According to DFT (PBE), GaAlO3 [No. 8] (-1% (100) biaxial strain) has a computed band gap of 3.1 eV. Experimentally, GaAlO3 (alloy, R-3c) has a band gap of 6.45 eV (film, XPS energy-loss onset).
According to HSEsol, hafnium dioxide [No. 136] (fixed IrO2 cell) has a computed band gap of 6.1 eV. Experimentally, HfO2 (phase not stated) has a band gap of 6.0 eV (gate dielectric).
According to PBE0, CsRbSc2Se4 [C2/m] has a computed band gap of 3.1 eV.
At the HSE06@PBE level, boron nitride [No. 187] (under uniaxial strain of +1% in the [11-20] direction) shows a computed band gap of 5.6 eV. When unstrained BN (P-6m2) is measured, the optical gap is 6.04 eV (deep-UV cryogenic micro-photoluminescence of the exciton).
At the DFT (PBEsol) level, LaNiLi [No. 189] (under uniaxial strain of -1.2% in the [0001] direction) shows a computed band gap of 0.0 eV.
According to PBE0@PBE, In2GaP3 [Imm2] (+2.25% shear strain between [010] and [001]) has a computed band gap of 2.2 eV.
At the HSE06@PBE level, lithium metagallate [No. 141] shows a computed band gap of 5.1 eV. In the lab, LiGaO2 (Pna21) shows a band gap of 5.6 eV (powder, optical band gap).
At the DFT-LDA level, KLaInTaO6 [P4mm] shows a computed band gap of 1.7 eV.
At the r2SCAN+D3(BJ) level, K2NaAsCl6 [Fm-3m] (at 4 GPa) shows a computed band gap of 3.4 eV.
At the rev-vdW-DF2 level, ZnSnS2 [No. 187] (fixed CdSnS2 cell) shows a computed band gap of 0.0 eV.
According to HSE06@PBE, orthorhombic caustic soda (under uniaxial strain of -4.5% in the [010] direction) has a computed band gap of 4.7 eV.
At the DFT (PBEsol) level, a two-dimensional structure of NbSeSCl2 (fixed NbSeSBr2 cell) shows a computed band gap of 1.4 eV.